At the r2SCAN meta-GGA level, CuGaC4P3N (R3m) shows a hole mass (harmonic mean over directions) of 1.936 m_e and a highest zone-centre vibration of the computed cell of 2277 cm⁻¹. According to PBEsol+SOC, M'-type GdTaO4 has a largest spin moment on one atom of 6.742 μB and a largest orbital moment on one atom, in size of 0.015 μB. According to r2SCAN meta-GGA, Cs2NaZnF6 (Fm-3m) (at a pressure of 4 GPa) has a lattice constant a of 8.481 Å, a density of 5.097 g/cm³, a mean distance to the nearest neighbour of 2.194 Å, a shortest distance from Cs to its first shell of neighbours of 3.004 Å, a longest distance from Cs to its first shell of neighbours of 3.004 Å and a change in volume of -7.349 %. According to PET-OMat-S (machine-learned potential), Hg2Mg2Se3Te (P-4m2) has a bulk modulus of 41 GPa. At the rVV10 level, Hf2SnS2Se4 (P3m1) shows a volume of 25.1 Å³/atom. At the GGA-PBEsol level, Sr2BiSb2 (Immm) (on the lattice of Ba2BiSb2) (remark: without LO-TO splitting) shows a highest zone-center phonon frequency of 124 cm-1. At the r²SCAN+rVV10 level, ScNiF6 (R-3) (at a pressure of 6 GPa) shows a net magnetic moment of 0.38 μB/atom. At the optB88-vdW level, Pb4SSe2Te (R3m) (remark: doubtful: it includes the strain energy of another functional's geometry) shows a formation energy of -0.61 eV/atom. At the PET-OMAD-S+D3(BJ) (machine-learned potential) level, H (Pa-3) (at a pressure of 2 GPa) (remark: without LO-TO splitting) shows a highest zone-center phonon frequency of 4121 cm-1. Experiment gives H2 (P63/mmc) at ambient pressure a highest zone-centre phonon of 4150 cm⁻¹ (coherent Raman spectroscopy of the Q1(0) vibron). According to r2SCAN meta-GGA, ZrRhNiCu (Pmmm) (+4.5% uniaxial strain along [001]) has a lattice constant a of 3.557 Å, a lattice constant b of 3.858 Å, a lattice constant c of 4.165 Å, a density of 9.193 g/cm³, a mean distance to the nearest neighbour of 2.624 Å and a shortest distance from Rh to its first shell of neighbours of 2.624 Å. According to HSE06 hybrid DFT, LuSbTe (I4/mmm) has a lowest optical phonon at the zone centre (negative if imaginary) of -101.2 cm⁻¹. According to GGA-PBEsol, MgScGa2 (P4/mmm) has a volume of 17.6 Å³/atom. At the GAM level, CsO (Cmce) shows a calculated smallest direct gap of 1.372 eV. According to r2SCAN meta-GGA, MgLu2IrO6 (R-3) (keeping the MgLu2CoO6 lattice) has a net magnetic moment of 0.10 μB/atom. According to HSE03, WAlSe4 (Cmmm) has a volume of 22.4 Å³/atom. At the GGA-PBEsol level, MoGa (Cmcm) shows a density of states within about 0.2 eV of the Fermi level of 0.819 states/eV per atom and a mean Fermi velocity of 3.564 10⁵ m/s. At the WC level, K2Ta2SeS3 (P3m1) shows a formation energy of -1.17 eV/atom. At the r2SCAN meta-GGA level, Sr2SeTe (P4/mmm) shows a lowest optical phonon at the zone centre (negative if imaginary) of 56.48 cm⁻¹, a mean lattice thermal conductivity at 300 K of 5.435 W/(m K), a lattice thermal conductivity across the c axis at 300 K of 5.715 W/(m K), a lattice thermal conductivity along the c axis at 300 K of 4.874 W/(m K) and a mean lattice thermal conductivity at 300 K with a single isotope of each element of 5.557 W/(m K). According to DFT-LDA, Pb5GeSn4 (I-4m2) (at a pressure of 4 GPa) has a density of states within about 0.2 eV of the Fermi level of 0.112 states/eV per atom. According to HSE06 hybrid DFT, MgAl2O4 spinel (ε_[111] = -1.5%, uniaxial) has a calculated smallest direct gap of 7.211 eV. According to WC, Ti2CS (R3m) (keeping the Hf2CS lattice) has a mean Fermi velocity of 2.713 10⁵ m/s. At the r2SCAN meta-GGA level, CaMgS2 (Cmcm) shows an energy relative to the R-3m structure of 67.81 meV/atom. At the DFT-LDA level, rock-salt SnSe (Fm-3m) (+1.2% uniaxial strain along [110]) shows an energy relative to the unstrained cell of 0.660 meV/atom and a uniaxial stress, positive in tension of 0.756 GPa. According to MS-PBEl, SnB (R3m) has a density of states within about 0.2 eV of the Fermi level of 0.280 states/eV per atom and a mean Fermi velocity of 10.82 10⁵ m/s.